Computed values

Calculations on chalcopyrite MgSiP2 (I-42d) (on the r2SCAN structure) with HISS yield a calculated least direct gap of 2.30 eV. In experiments on it, the band gap is 2.34 eV (chalcopyrite, UV-vis-NIR transmittance).
With DFT (PBEsol), we obtain for P-phase NaNbO3 a formation energy of -2.56 eV/atom. In experiments on NaNbO3 (Pbcm), the formation enthalpy is -2.692 eV/atom (orthorhombic perovskite, powder, 298 K, oxide melt solution calorimetry with thermochemical cycle).
With BLYP, we obtain for T′-Nd2CuO4 (I4/mmm) a volume of 14.5 Å³/atom. Experiment gives it a volume of 13.57 Å³/atom (293 K, diffraction).
Calculations on CsCl-type TiRu with r2SCAN+rVV10 yield a lattice constant a of 3.058 Å. In experiments on TiRu (Pm-3m), a = 3.06 Å (CsCl type).
Calculations on NaClO3 (P213, No. 198) with optB86b-vdW yield an isotropic shear modulus of 15.8 GPa, an isotropic Young's modulus of 40.3 GPa, an isotropic Poisson's ratio of 0.276, an elastic constant C11 of 58.1 GPa, an elastic constant C12 of 15.9 GPa and an elastic constant C13 of 15.9 GPa. Measurements on NaClO3 (P213) find a shear modulus of 13.56 GPa (cubic, 298 K, Hill average of single-crystal constants, resonance), a Poisson's ratio of 0.271 (cubic, 298 K, Hill average of single-crystal constants, ultrasonic pulse), a C11 of 49.9 GPa (single crystal, 293 K, ultrasonic) and a C12 of 14.2 GPa (cubic, single crystal, 298 K).
With vdW-DF2, we obtain for CaZn2 (Imma) a volume of 23.5 Å³/atom.
Calculations on CoPS3 (C2/m, No. 12) with rev-vdW-DF2 yield a net magnetic moment of 0.00 μB/atom.
With DFT (PBEsol), we obtain for Li2Pt3B (P4332) a lattice constant a of 6.755 Å. As measured, it has a = 6.755 Å (diffraction).
With vdW-DF-cx, we obtain for Mn3O4 (I41/amd) an elastic constant C33 of 151 GPa, an elastic constant C44 of 41.1 GPa and an elastic constant C66 of 22.5 GPa.
With HSE06+D3, we obtain for alpha-quartz-type GaAsO4 a volume of 13.5 Å³/atom. Experiment gives it a volume of 13.61 Å³/atom (173 K, diffraction).
With optB88-vdW, we obtain for chalcopyrite AgGaS2 (I-42d, No. 122) a formation energy of -0.55 eV/atom. In experiments on it, the formation enthalpy is -302.8 kJ/mol (298 K, EMF).
Calculations on AlOCl (Pmmn, No. 59) with r2SCAN0 yield a calculated band gap of 8.71 eV.
With OFR2, we obtain for Heusler Co2FeGe (Fm-3m, No. 225) a net magnetic moment of 1.46 μB/atom. When it is measured, the net moment is 1.44 μB/atom.
Calculations on CaTe2O5 (P21/c) with PBE0 yield a calculated band gap of 5.59 eV.
Calculations on HoPO4 (I41/amd) with AM05 yield a bulk modulus of 147 GPa. In experiments on HoPO4 (I41/amd), the bulk modulus is 152 GPa (zircon, single crystal, 300 K, high-pressure single-crystal XRD).
Calculations on In (I4/mmm, No. 139) with DFT (PBE) yield a lattice constant a of 3.334 Å and a lattice constant c of 4.950 Å. In the lab, In (I4/mmm) shows a = 3.253, c = 4.947 Å (In type, tI2, 298 K).
With PBE0, we obtain for AlB2-type MgB2 a Debye temperature of 1067 K. When it is measured, the Debye temperature is 750 K (calorimetric, from zero-field background analysis, specific heat).
Calculations on hexagonal YAlO3 (P63/mmc) with B3LYP yield a formation energy of -3.60 eV/atom. In the lab, YAlO3 (perovskite, Pnma) shows a formation enthalpy of -1813.4 kJ/mol (298 K).
Calculations on inverse spinel CuFe2O4 (Imma, No. 74) with BLYP yield a net magnetic moment of 0.13 μB/atom. In experiments on CuFe2O4 (inverse spinel), the saturation moment per atom is 0.186 μB (0 K).
Calculations on B2 TmZn with B3LYP yield an isotropic shear modulus of 37.4 GPa, an isotropic Young's modulus of 94.1 GPa, an isotropic Poisson's ratio of 0.258, an elastic constant C11 of 98.2 GPa, an elastic constant C12 of 48.1 GPa and an elastic constant C13 of 48.1 GPa. When it is measured, the shear modulus is 38.1 GPa (single crystal, 300 K, Hill average of measured single-crystal elastic constants), the Young's modulus is 97 GPa (single crystal, 300 K, Hill average of measured single-crystal elastic constants), the Poisson's ratio is 0.27 (single crystal, 300 K, Hill average of measured single-crystal elastic constants), the C11 is 103 GPa (300 K) and the C12 is 55.2 GPa (at 300 K).
With r2SCAN0, we obtain for L21 Co2TiSi a spin moment of Co of 1.53 μB and a spin moment of Ti of 0.52 μB.
Calculations on iodargyrite (AgI) with BEEF-vdW yield an elastic constant C33 of 31.6 GPa, an elastic constant C44 of 3.9 GPa and an elastic constant C66 of 4.5 GPa. Experimentally, it has a C33 of 35.4 GPa (wurtzite, 298 K), a C44 of 3.73 GPa (295 K) and a C66 of 3.99 GPa (wurtzite, 298 K).
With B3LYP, we obtain for YBCO (Ba2YCu3O7) a lattice constant a of 3.864 Å, a lattice constant b of 3.894 Å and a lattice constant c of 12.011 Å. As measured, it has a = 3.813, b = 3.881, c = 11.63 Å (diffraction, on the paper's own axes).
With r2SCAN+rVV10, we obtain for diopside (CaMgSi2O6) (C2/c, No. 15) a cohesive energy of 6.32 eV per atom.